First-principles data

Cu10Sn3 in P63/m / DFT-PBEsol / volume 13.7 Å³/atom [experiment: volume 14.02 Å³/atom (diffraction)]
Sr3Ag2Au3 in Cmcm / r2SCAN+rVV10 / E_form -0.58 eV atom⁻¹
Sc11Ni4Cu9 in P4/mmm / r2SCAN+rVV10 / compression modulus 109 GPa
Hg2SnSiP4 in I-4, Mg_i center / DFT-r2SCAN / net spin moment change of the simulation cell after inserting one magnesium atom 0.00 Bohr magnetons
NaHf3N4 in C2/m, (31-1) surface / DFT-r2SCAN / surface formation energy 1.36 J m-2
K2Cu2ZrS4 in C2/m / r2SCANh / E_form -1.33 eV atom⁻¹
2H-BaNiO3 in P63/mmc / r2SCAN+rVV10 / volume 13.0 Å³/atom [experiment: volume 13.20 Å³/atom (diffraction)]
sinoite (Si2ON2), S_N center / the study of a defect (r2SCAN, against HSE06's band edges) / mid-gap defect formation energy in the most favourable chemical-potential limit 2.65 eV
AgSbSe in Pnma, neutral Ag vacancy, Ag-rich / r2SCAN+rVV10 / energy of formation 0.00 eV
Sc6Ni2Pd in Immm / DFT-r2SCAN / compression modulus 85 GPa
Fe7Ni5 in Cmmm, Al_i center / DFT-r2SCAN (remark: with one Fe atom pushed out of its site) / insertion voltage for a single Al atom -0.84 V / effective volume of one added aluminum atom 21.3 Å³
NaYI4 in P2/c / DFT-r2SCAN / volume 42.0 Å³/atom
Y3Cu11 in Immm, (012)-oriented surface / DFT-r2SCAN / work function Φ 3.71 eV
CdInSbTe in Pmm2 / r2SCAN+rVV10 / E_form -0.30 eV atom⁻¹
CdAlSbS in R3m / r2SCAN+rVV10 / E_form -0.56 eV atom⁻¹
Ca3As2 in R-3c / DFT-r2SCAN / magnetization M 0.00 μB/atom
LiGaGe2Se6 in Cc / DD-r2SCANH with spin-orbit coupling / energy by which the lowest direct gap exceeds the band gap with the DD-r2SCANH functional 0.00 eV
ZnBeS2 in R3m, carriers: holes / DFT-HSE06 / HSE06 hole effective mass along the lightest direction 0.60 m0 / maximum effective mass of holes over all directions with the HSE06 hybrid functional 2.06 m0 / assured hole DOS mass m_dh calculated with the HSE06 hybrid functional 0.97 m0 / p-type Fermi surface complexity factor calculated with the HSE06 hybrid functional 1.4 / assured p-type complexity factor at the HSE06 level 1.4 / smallest HSE06-calculated vertical energy distance from the hole band to the next band near the VB edge 0.05 eV
Sr4Ti3Nb2O15 in R-3m, ion: O, by: vacancy, directions: 3 / a search for hops corrected in HSE06 (with a learned potential, which alone relaxed some or all structures) (remark: here with no correction for the supercell's size) / O vacancy migration barrier for 3D diffusion (HSE06) 0.61 eV
Zr27VTe26 in P-6m2 / DFT-PBEsol (remark: the magnetic order is undecided) / maximum atomic magnetic moment μ_max 2.24 Bohr magnetons / magnetization 0.05 T / absolute value of the spin polarization at E_F 29 % / ferromagnetic stabilization energy relative to the lowest competing magnetic order 0.0 meV per magnetic atom
NdPtGa3 in I-4m2 / r2SCAN+rVV10 (remark: 4f moments left out) / magnetization M 0.00 μB/atom
BiCo2O6 in P-31m / r2SCAN+rVV10 / volume 10.3 Å³/atom
Al5Se8 in F-43m, (100) surface / DFT-PBEsol / surface formation energy 0.15 J m-2
NpNiGa5 in P4/mmm / DFT-r2SCAN / maximum atomic magnetic moment μ_max 3.41 Bohr magnetons / magnetization 0.00 T / absolute value of the spin polarization at E_F 0.00 % / ferromagnetic stabilization energy relative to the lowest competing magnetic order -124 meV per magnetic atom
ordered Mn5Sn1.5Si1.5 in P-62m / DFT-r2SCAN / magnetization M 1.95 μB/atom
Na3B5O8S in P21/c / DFT-r2SCAN / compression modulus 41 GPa
ordered MgTe0.5S0.5 in I-42d / the study of doping limits (r2SCAN+rVV10, against HSE06's band edges) / depth of the n-type pinning level below the bottom of the conduction band -0.33 eV / p-type doping limit relative to the valence band maximum 0.33 eV / lesser of the p-type doping limit above E_V and the n-type doping limit below E_C -0.33 eV
Mg7FeV8O16 in P-1 / DFT-HSE06 / ρ_calc 4.79 g cm⁻³ / energy relative to the most stable decomposition products 36 meV per atom
SnTe5 in P2/m, (111) surface / DFT-r2SCAN / surface formation energy 0.18 J m-2
CsCuMnF6 in C2/c / DFT-r2SCAN / volume 15.6 Å³/atom
Ba3Hf2O7 in I4/mmm / DFT-r2SCAN / depth of the in-gap state of the self-trapped hole 1.46 eV / hole self-trapping energy 0.48 eV / energy level above the VBM of a hole self-trapped on O 1.46 eV
laitakarite (Bi4Se3) / r2SCAN+rVV10 / E_form -0.31 eV atom⁻¹